Computed values

Within r²SCAN, Mg3NF3 [Pm-3m] is found to have a computed energy band gap of 4.53 eV. ZnLaSi [P-6m2] was studied in r²SCAN-L, where its computed energy band gap equals 0.00 eV. In experiments on PbS0.5Se0.5 (alloy, Fm-3m) at ambient pressure, the band gap is 0.33 eV (300 K). Pb2SSe [I4_1/amd] (pressurized to 2 GPa) was studied in HSE, where its computed energy band gap equals 0.66 eV. Within r²SCAN, Li2PbS3 [Imm2] is found to have a computed energy band gap of 1.26 eV. Mg3BN3 [P4/mmm] (+1% uniaxial strain along [001]) was studied in GGA-PBEsol, where its computed energy band gap equals 0.26 eV. Within DD-PBE0, AlAuS2 [Ibam] is found to have a computed energy band gap of 2.14 eV. Within DD-r²SCANH, RbSr2NaCl6 [R3] is found to have a computed energy band gap of 8.80 eV. Within HSEsol, ZnInTi2 [P4/mmm] is found to have a computed energy band gap of 0.00 eV. Hg3MgSe4 [P-43m] was studied in GW (G0W0 from r²SCAN), where its computed energy band gap equals 0.63 eV. Within HSEsol, Ga7PSb6 [I-4m2] (at the lattice parameters of Al7PSb6) is found to have a computed energy band gap of 0.59 eV. In the lab, unstrained Co2Si (Pnma) shows a band gap of 0 eV (metallic, no gap). Within GGA-PBEsol, dicobalt silicide (Co2Si) [Fm-3m] (at the lattice parameters of Ir2Si) is found to have a computed energy band gap of 0.00 eV. PtTa2S3Se3 [P3m1] was studied in HSE, where its computed energy band gap equals 0.00 eV. Sn2Ge3SiN8 [R3m] (under uniaxial strain of +0.75% in the [0001] direction) was studied in HSE, where its computed energy band gap equals 2.72 eV. Measurements on unstrained BeS (F-43m) find a band gap of 5.5 eV. BeS [P-3m1] (-3% biaxial strain in the (0001) plane) was studied in DD-PBE0, where its computed energy band gap equals 5.05 eV. Experiment gives AlIn3P4 (alloy, P63mc) a band gap of 2.05 eV (nanostructure, 300 K, cathodoluminescence). AlIn3P4 [R3m] was studied in HSE, where its computed energy band gap equals 1.91 eV. Mg6NiPtPd4 [I4/mmm] (-0.8% uniaxial strain along [001]) was studied in GGA-PBEsol, where its computed energy band gap equals 0.00 eV. Within AM05, Sr3ZnO4 [Cmmm] is found to have a computed energy band gap of 1.99 eV. Ca3AsBrCl2 [P4/mmm] was studied in GGA-PBEsol, where its computed energy band gap equals 1.54 eV. Within TPSS, Bi2ZnK2Cs2 [R-3m] is found to have a computed energy band gap of 0.66 eV. Rb2KTeH [P4/mmm] was studied in HSE, where its computed energy band gap equals 3.26 eV. Within HSE, AgCsI2 [P4/nmm] (at the lattice parameters of CsAgBr2) is found to have a computed energy band gap of 2.10 eV. Al4GaN2P3 [I-4m2] (under biaxial strain of -2.4% in the (001) plane) was studied in HLE17, where its computed energy band gap equals 0.30 eV. Within SOGGA, Ir2ZrCa [P4/mmm] (under biaxial strain of -1.5% in the (001) plane) is found to have a computed energy band gap of 0.00 eV. As measured, WS2 (P63/mmc) has a band gap of 1.35 eV (layer-type). tungstenite (tungsten disulfide) [P6_3/mmc] was studied in LC-ωPBE, where its computed energy band gap equals 5.39 eV. La2SrSe2F4 [I4/mmm] was studied in HSE, where its computed energy band gap equals 2.22 eV. In4AgNi [P4/mmm] was studied in HSE, where its computed energy band gap equals 0.00 eV. Within MGGAC, Na3Ba2CaP2Bi [Amm2] is found to have a computed energy band gap of 1.49 eV. Within HSE, MoVF6 [R-3] (under uniaxial strain of +0.75% in the [11-20] direction) is found to have a computed energy band gap of 2.49 eV. Cd2PbRb2Se4 [C2/m] (under uniaxial strain of +2% in the [010] direction) was studied in DD-RSH-CAM, where its computed energy band gap equals 2.41 eV. MgBaB2O5 [C2] (under biaxial strain of +1% in the (100) plane) was studied in HSE, where its computed energy band gap equals 6.05 eV. Au2Ba4AsP [P2/m] was studied in vdW-DF-cx, where its computed energy band gap equals 0.71 eV. Experiment gives CaTa2O6 (phase not stated) a band gap of 4.0 eV. Within N12-SX, calcium metatantalate (CaTa2O6) [P-31m] is found to have a computed energy band gap of 5.99 eV.